Calculated properties

* Ge₃Si₃N₈ (Imm2), -1.5% (001) biaxial strain: PBE theoretical energy gap 2.21 eV
* In2PAs (P-4m2), +4.5% uniaxial strain along [001]: LDA theoretical energy gap 0.00 eV
* AlAs (Fm-3m), using the AlP cell parameters: r2SCAN theoretical energy gap 0.00 eV [measured: unstrained AlAs (F-43m): band gap = 2.16 eV (approximate)]
* zinc-blende ZnSe: GW (G₀W₀@PBE) theoretical energy gap 2.37 eV [measured: band gap = 2.69 eV]
* Li2Zn3Te4 (P-43m), -1.6% biaxial strain in the (111) plane: PBE0@PBE theoretical energy gap 2.99 eV
* t-HfO₂: GW (G₀W₀@PBE) theoretical energy gap 6.02 eV [measured: HfO2 (monoclinic, P21/c): band gap = 6.0 eV (approximate)]
* RbZn₂BO₃Br₂ (R32): HSE06@PBE theoretical energy gap 5.31 eV [measured: optical gap = 5.79 eV (UV absorption edge)]
* WSeTe, atomically thin sheet, biaxially strained in plane by +3%: HSE06@PBE theoretical energy gap 1.42 eV
* Ti2MoWCN (Imm2), +1.5% biaxial strain in the (001) plane, other dimensions held: optB88-vdW theoretical energy gap 0.00 eV
* MoIr (R-3m), +4.5% biaxial strain in the (0001) plane, other dimensions held: r2SCAN theoretical energy gap 0.00 eV [measured: unstrained MoIr (Pmma): band gap = 0 eV (a metal, no gap)]
* Sb₂As₂Se₃Te₃ (Pm), uniaxial ε_[100] = +2.4%, ε⊥ = 0: HSE06@PBE theoretical energy gap 0.42 eV
* CoNi₃Al₄ (Im-3m): PBEsol theoretical energy gap 0.00 eV
* InS (C2/m), at p = 1.5 GPa: r²SCAN+rVV10 (remark: doubtful: a label or description may not fit the structure that was computed) theoretical energy gap 0.16 eV [measured: InS (β, orthorhombic, Pnnm) at ambient pressure: band gap = 2.07 eV (indirect)]
* Fe₅Mo₃ (Im-3m), +3.6% (111) biaxial strain: PBE theoretical energy gap 0.00 eV
* FeCoZnSi (F-43m): BLYP theoretical energy gap 0.00 eV
* Pb₆PAs₃ (R-3m): LAK theoretical energy gap 0.00 eV
* WRuSi₄ (C2/m): r2SCAN theoretical energy gap 0.00 eV
* IrPtSi₂ (Pmn2₁), +1.5% [010]/[100] shear strain: PBE theoretical energy gap 0.00 eV
* RbSrInP₂ (P-4m2), using the RbCaInP₂ cell parameters: PBE theoretical energy gap 0.57 eV
* Sn₃S₂Se₄ (R3), at p = 1.5 GPa: GW (G₀W₀@PBE) theoretical energy gap 0.84 eV
* Ag2SnCl6 (Fm-3m): HSE06@PBE theoretical energy gap 2.87 eV
* B1 RbCl: B3LYP theoretical energy gap 6.63 eV [measured: band gap = 8.5 eV]
* wurtzite GaAs (P6₃mc), -1.5% (0001) biaxial strain: PBEsol+D3 theoretical energy gap 0.56 eV [measured: unstrained GaAs (F-43m): band gap = 1.42 eV (300 K, bulk)]
* HfTiSi₂ (R-3m): r2SCAN theoretical energy gap 0.00 eV